{"compound": "NbWO₅", "space_group": "Amm2", "system": "+1.2% biaxial strain in the (001) plane", "method": "LDA", "N(E) within ~0.2 eV of E_F [states/eV per atom]": 0.451}
{"compound": "TaNbC", "space_group": "P3m1", "system": "P3m1 order with 10% unlike pairs", "method": "r2SCAN", "remark": "doubtful: it includes the strain energy of another functional's geometry", "formation energy per atom [eV per atom]": -0.67}
{"compound": "Mo₃VS₇Se", "space_group": "Cm", "system": "+3.38% shear strain between [001] and [010]", "method": "GFN1-xTB (tight binding)", "N(E) within ~0.4 eV of E_F [states/eV per atom]": 0.410}
{"compound": "ScCo₃P₂", "space_group": "P6/mmm", "system": "+2.4% shear strain between [1-100] and [0001]", "method": "PBE", "N(E) within ~0.2 eV of E_F [states/eV per atom]": 0.641, "electron spin polarization in an energy window around E_F [%]": 13.10, "highest spin magnetic moment among all atomic sites [μB]": 0.050, "energy relative to the unstrained structure [meV/atom]": 2.135, "shear stress component [GPa]": 2.278}
{"compound": "Cd₃SSeTe", "space_group": "Imm2", "method": "PBE", "remark": "doubtful: it includes the strain energy of another functional's geometry", "formation energy per atom [eV per atom]": -0.55}
{"compound": "VS2", "space_group": "P-3m1", "method": "PBE+D3(BJ)", "volumetric mass density [g cm⁻³]": 3.990, "average distance from each atom to its closest neighbor [angstrom]": 2.332, "lattice parameter along the a axis [angstrom]": 3.140, "c lattice constant [angstrom]": 5.608, "shortest V nearest-neighbor distance [angstrom]": 2.332, "experiment": "a = 3.23 Å"}
{"compound": "CdTiPAs", "space_group": "R3m", "system": "-2% biaxial strain in the (0001) plane", "method": "PET-MAD-S 1.6 (machine-learned potential)", "remark": "without LO-TO splitting", "highest-frequency Γ mode without LO–TO splitting [1/cm]": 428}
{"compound": "delafossite AuAlO₂", "space_group": "R3̄m", "system": "at 1.5 GPa", "method": "PBE+D3", "cell volume per atom [Å³ per atom]": 10.9}